formula & space group & functional & result & measured \\
\hline
CeRuP & I41md & DFT-r2SCAN & formation enthalpy -1.09 eV per atom & - \\
TcO(SO4) & C2/c & DFT-r2SCAN & volume per atom 12.5 Å³/atom & - \\
F$_{4}$ORb$_{2}$Tc & #71 & DFT-r2SCAN & density 3.82 g/cm3; signed distance to the hull of all other phases (positive above) 50 meV atom⁻¹; atomisation energy per atom 4.38 eV per atom & - \\
Cl$_{3}$GaS$_{3}$Se$_{3}$ & #2 & r2SCAN+D4 & formation enthalpy -0.52 eV per atom & - \\
dicesium molybdate & #186 & DFT-PBE & volume per atom 26.9 Å³/atom & Cs2MoO4 (Pnma): volume = 23.15 Å³/atom (diffraction) \\
Br$_{2}$CsFGe & #8 & DFT-r2SCAN & density 3.85 g/cm3; signed distance to the hull of all other phases (positive above) 54 meV atom⁻¹; atomisation energy per atom 3.30 eV per atom & - \\
W2Os3Pd3 & P-6m2 & DFT-r2SCAN & density 17.69 g/cm3; atomisation energy per atom 6.56 eV per atom; electronic DOS g(E$_{F}$) 0.71 per eV per atom & - \\
Ag2NiF6 & I-4 & r2SCAN+U & maximum atomic magnetic moment μ$_{max}$ 1.52 μB; μ$_{0M}$ 0.00 T & - \\
(C$_{2}$H$_{8}$N)$_{2}$(Br$_{2}$)Br$_{2}$ & #12 & vdW-DF2 & formation enthalpy -0.23 eV per atom & - \\
Al3SbSe4 & P21/m & r2SCAN+rVV10 & formation enthalpy -0.81 eV per atom & - \\
BBe$_{2}$NO$_{2}$ & #156 & DFT-PBE & formation enthalpy -2.14 eV per atom & - \\
RaBaTe4 & I422 & the RPA on the volume (on PBEsol's orbitals) & RPA atomic volume 39.79 Å³/atom & - \\
F$_{12}$Na$_{3}$Pu$_{2}$ & #1 & DFT-r2SCAN & volume per atom 13.0 Å³/atom & - \\
tungsten(III) fluoride & #221 & HSE06+D3 & magnetic moment 0.00 Bohr magnetons per atom & - \\
AsAuSi & #9 & DFT-HSE06 & calculated minimum vertical gap between the valence and conduction bands 0.87 eV & - \\
BiCs$_{2}$F$_{6}$ & #225 & DFT-r2SCAN & maximum atomic magnetic moment μ$_{max}$ 0.14 μB & - \\
Li$_{3}$Se$_{4}$Ta & #215 & DFT-PBE & volume per atom 31.4 Å³/atom & - \\
Mn$_{2}$Ru & #62 & DFT-r2SCAN & maximum atomic magnetic moment μ$_{max}$ 3.59 μB; μ$_{0M}$ 0.00 T; abs((N_↑ − N_↓)/(N_↑ + N_↓)) at E$_{F}$ 0.0 %; magnetic energy difference ΔE = E$_{other}$ − E$_{FM}$ (lowest-energy other order) -353 meV per magnetic atom & - \\
potassium metaborate & #122 & DD-r2SCANH & lowest direct band-to-band transition energy minus band gap in DD-r2SCANH 0.00 eV & - \\
Tm(OH)2Cl & P21/m & DFT-PBE & formation enthalpy -2.11 eV per atom & - \\
GeO$_{4}$Re & #12 & DFT-r2SCAN & maximum atomic magnetic moment μ$_{max}$ 0.83 μB; μ$_{0M}$ 0.00 T; magnetic energy difference ΔE = E$_{other}$ − E$_{FM}$ (lowest-energy other order) -165 meV per magnetic atom & - \\
K$_{5}$RbS$_{3}$ & #44 & DFT-r2SCAN & density 2.00 g/cm3; signed distance to the hull of all other phases (positive above) 7 meV atom⁻¹; atomisation energy per atom 2.79 eV per atom & - \\
NiSc$_{4}$Si$_{5}$ & #59 & DFT-r2SCAN & formation enthalpy -0.82 eV per atom & - \\
rubidium scandium double tungstate & #164 & DFT-r2SCAN & calculated electronic band gap 4.60 eV & - \\
iridium(VI) fluoride & #229 & DFT-PBE & magnetic moment 0.00 Bohr magnetons per atom & - \\
Ba$_{4}$Cu$_{2}$HgO$_{8}$Zn & #139 & DFT-r2SCAN & volume per atom 16.2 Å³/atom & - \\
Np$_{3}$Si$_{4}$ & #65 & DFT-r2SCAN & volume per atom 20.6 Å³/atom & - \\
ClNa$_{3}$O & #221 & DFT-r2SCAN & magnetic moment 0.00 Bohr magnetons per atom & - \\
AgCs$_{3}$Te & #36 & DFT-PBE & magnetic moment 0.00 Bohr magnetons per atom & - \\
RbKGe2Cl6 & Pc & r2SCAN+rVV10 & formation enthalpy -1.53 eV per atom & - \\
GeMnTe$_{2}$ & #129 & r2SCAN+rVV10 & maximum atomic magnetic moment μ$_{max}$ 4.13 μB; μ$_{0M}$ 0.00 T; magnetic energy difference ΔE = E$_{other}$ − E$_{FM}$ (lowest-energy other order) -417 meV per magnetic atom & - \\
AsBaLi$_{2}$SbZn & #12 & DFT-PBE & volume per atom 24.2 Å³/atom & - \\